Compound  Symmetry  System  Theory  Remark  Result  lab value
monoclinic ordered In0.75Ga0.25Se  Pm  free-standing 2D crystal, 2 layers thick  r2SCAN+D3(BJ)  doubtful  CBM depth below vacuum 4.56 eV  -
C54 Al2Ru  -  O_i[0] defect, simulation box of 24 atoms  HSE06@PBE  -  calculated maximum gap around the Fermi energy 0.752 eV; calculated highest occupied to lowest unoccupied eigenvalue gap 0.752 eV  undoped Al2Ru (Fddd): band gap = 0.3 eV (polycrystal, 95% dense, Arrhenius fit of resistivity above 500 K)
monoclinic ZnMg4HgS4Se2  Cm  -  DFT (PBE)  -  m_e* 0.21 m0  -
cubic silver (001)  Fm-3m  8.1 Å thick  DFT (PBEsol)  -  surface energy per unit area 1.10 J m⁻²  Ag (Fm-3m): mean surface energy = 1.14 J/m² (crystal-vapor)
trigonal Al2InP2As  P3m1  -  DFT (PBEsol)  -  m_e* 0.34 m0  -
Al2InGa9N12  Cm  -  r2SCAN meta-GGA  -  calculated VBM–CBM gap 2.57 eV  -
rhombohedral FeBiLaScO6  R3  -  DFT (PBE)  not the ground state; doubtful: it includes the strain energy of another functional's geometry  formation energy -2.34 eV per atom  -
hexagonal molybdenum phosphide (11-20)  -  4.8 Å thick  optB88-vdW  doubtful: it includes the strain energy of another functional's geometry  surface energy per unit area 2.47 J m⁻²  -
orthorhombic PdPtGe2 (010)  Pmc2_1  18.8 Å thick  DFT (PBE)  -  mean distance to the closest neighbouring atom 2.501 angstrom; slab thickness d between the centres of the outermost atoms 17.44 angstrom; minimum distance between any two atoms 2.460 angstrom  -
cubic cobalt  Fm-3m  -  DFT (PBEsol)  -  lattice constant a 3.462 angstrom; ρ_calc 9.431 g/cm3; mean distance to the closest neighbouring atom 2.448 angstrom; minimum distance between any two atoms 2.448 angstrom  a = 3.544 Å (β, fcc, 298 K), density = 8.7 g/cm³ (α, fcc, high-temperature phase)
orthorhombic ordered Sn0.125Ge0.25Si0.625  Amm2  -  DFT-LDA  -  formation energy referenced to the Amm2 phases of Ge3Si5 and Sn3Si5 11.96 meV per atom  -
tetragonal barium zirconate  I4/mcm  -  DFT-LDA  -  calculated maximum gap around the Fermi energy 3.068 eV; calculated highest occupied to lowest unoccupied eigenvalue gap 3.068 eV  BaZrO3 (cubic perovskite, Pm-3m): band gap = 4.8 eV (powder, UV-visible spectroscopy)
orthorhombic barium metatantalate (100)  Pbam  6.1 Å thick  HSE06@PBE  -  calculated VBM–CBM gap 4.77 eV  bulk BaTa2O6 (orthorhombic): band gap = 4.1 eV
VAl  P4/mmm  (110) surface, 7.6 Å film  DFT (PBE)  -  surface energy per unit area 1.82 J m⁻²  -
tetragonal ordered K0.5Na0.5TaO3  P4/mmm  Nb_Ta defect, substituted fraction x = 1/6  HSE06@PBE  -  calculated maximum gap around the Fermi energy 3.835 eV; calculated highest occupied to lowest unoccupied eigenvalue gap 3.835 eV  -
monoclinic VHfO4 (010)  Pc  14.8 Å thick  PW91  -  magnetic moment per atom 0.17 μB per atom  -
tetragonal NbTiPb2O6  P4/mmm  V_O[0] defect (next to 2 Nb), 30-site supercell, all Δμ = 0 relative to the elemental phases  DFT (PBEsol)  -  E_f 5.23 eV  -
orthorhombic ordered Sn1.5Ge1.5N4  Imm2  Sb_Ge defect (4-fold site), substituted fraction x = 1/6  PET-OMAD-S (machine-learned potential)  -  energy of substitution 1.25 eV  -
rhombohedral Fe2RuScO6  R3  V_Fe[0] defect (3-fold site), 40-site supercell, all Δμ = 0 relative to the elemental phases  DFT (PBE)  doubtful  E_f 1.66 eV  -
monoclinic VTiSe2Te2  Pm  free-standing 2D crystal, 1L  PBE+D3(BJ)  -  formation energy -0.57 eV per atom  -
rhombohedral ZnCd5Se6  R3  V_Cd[0] defect (site 3 of 3), 24-site supercell, all Δμ = 0 relative to the elemental phases  PET-OMat-S (machine-learned potential)  -  E_f 3.25 eV  -
hexagonal MoSeTe  P6_3mc  free-standing 2D crystal, 1L  rev-vdW-DF2  doubtful  E_vac − E_VBM 5.72 eV  -
rhombohedral Si2CGe (11-20)  R3m  8.4 Å thick  DFT (PBEsol)  -  vacuum work function 4.44 eV  -
orthorhombic ordered Sn0.75Si0.25O2  Cmmm  V_O[0] defect (next to 3 Sn), 24-site supercell, all Δμ = 0 relative to the elemental phases  MACE-MPA-0 (machine-learned potential)  -  E_f 4.51 eV  -